KSO3F·H2O (Cc) was studied in r2SCAN+rVV10, where its heat of formation equals -1.7 eV/atom. Al₅RhY₃ (R3̄m) was studied in DFT (r2SCAN), where its theoretical energy gap equals 0.0 eV. Within r2SCAN+rVV10, I2O5 (P21/c) is found to have a density of 5.30 g cm⁻³, a ΔE vs. competing phases of -59 meV per atom and an energy of cohesion of 2.74 eV/atom. As measured, it has a density of 4.98 g/cm³ (298 K). EuH₂B₂O₅ (Cm) was studied in DFT (r2SCAN) (remark: the magnetic order is undecided), where its total magnetic moment per atom equals 0.7 μ_B/atom. Within DD-r2SCANH with spin-orbit coupling, RbCsCl₂ (P4/mmm) is found to have a smallest vertical gap relative to the band gap E_g, both from DD-r2SCANH of 0.00 eV. TiSb₂ (I4/mcm) was studied in r2SCAN+rVV10, where its heat of formation equals -0.5 eV/atom. Cs2Au2SeS (Amm2) was studied in hybrid DFT (HSE06), where its theoretical energy gap equals 2.7 eV. GaCo₄LiSe₆ (P6₃) was studied in DFT (r2SCAN), where its theoretical energy gap equals 1.0 eV. CsAsO₃ (Pbcm) was studied in r2SCAN+rVV10, where its bulk modulus B equals 31 GPa. Within DFT (r2SCAN), Pt8In2P (P4/mmm) is found to have a total magnetic moment per atom of 0.0 μ_B/atom. Within r2SCAN+rVV10, Cs2PdAs2 (Cmcm) is found to have a Debye average elastic wave velocity (v_m) of 1.56 km/s, a maximum sound velocity over all directions of 2.96 km/s, a minimum acoustic velocity v_min over all propagation directions of 1.09 km/s, an acoustic impedance Z (polycrystal) of 13.8 MRayl and a Cahill minimum thermal conductivity κ_min at 300 K of 0.29 W m⁻¹ K⁻¹. BaMgSn2S6 (P1) was studied in r2SCAN+rVV10, where its density equals 3.78 g cm⁻³, its ΔE vs. competing phases equals 83 meV per atom and its energy of cohesion equals 4.04 eV/atom. MgBeC (P4/nmm) was studied in r2SCAN+rVV10, where its theoretical energy gap equals 1.8 eV. Mn₂Li₂OS₂ (Cmce) was studied in DFT (r2SCAN), where its maximum local moment m_max equals 3.92 μB, its saturation magnetisation μ_0M_s equals 0.00 T and its energy change from FM to the most stable non-FM ordering equals -164 meV per magnetic atom. Within DFT (r2SCAN), Nb3MnCo4B2 (P4/mbm) is found to have a density of 8.44 g cm⁻³, an energy of cohesion of 5.67 eV/atom and an electronic density of states at the Fermi level N(E_F) of 0.513 per eV per atom. Within r2SCANh, orthorhombic NbAgO₃ (Pbcm) is found to have a V/N of 12 Å³/atom. Experiment gives it a volume of 12.15 Å³/atom (292 K, diffraction).